| Compound | Symmetry | experiment | Theory | Theoretical band gap [eV] |
|---|---|---|---|---|
| HgXe3 | P63/mmc, #194 | - | HSE06 | 5.31 |
| AgPdH | P4/mmm, #123 | - | r2SCAN | 0.00 |
| ScAlCO | R-3m | - | HSE06 | 1.20 |
| copper chromium diselenide | R3m, #160 | - | HSE06 | 1.06 |
| K2Al2As2O7 | P-3m1 | - | DD-r2SCANH with spin-orbit coupling | 7.45 |
| arsenopyrite-type RuSbTe | P21/c | band gap 0.5 eV (thermal gap, from data above 500 K, resistivity vs temperature) | r2SCAN | 0.69 |
| MgCaK2H6 | Fm-3m, #225 | - | r2SCAN | 3.74 |
| Na2GaAlSi2O8 | P21 | - | HSE06 | 6.01 |
| Ga2Pd3La | P6mm, #183 | - | r2SCAN | 0.00 |
| IrSrH7 | Cmcm, #63 | - | HSE06 | 3.76 |
| K2Pd(CN)4 | I41/amd | - | HSE06 | 5.78 |
| ZrSe2Cl2 | C2/m, #12 | - | r2SCAN+rVV10 | 1.11 |
| SiCH2Br2 | C2/m, #12 | - | r2SCAN+rVV10 | 4.03 |
| Li2ZrAs2 | P-3m1 | - | HSE06 | 0.00 |
| ZrIrSb | F-43m | optical gap 1.9 eV (diffuse reflectance) | DD-r2SCANH with spin-orbit coupling | 1.85 |
| scandium pyrogermanate | C2/c, #15 | - | HSE06 | 5.51 |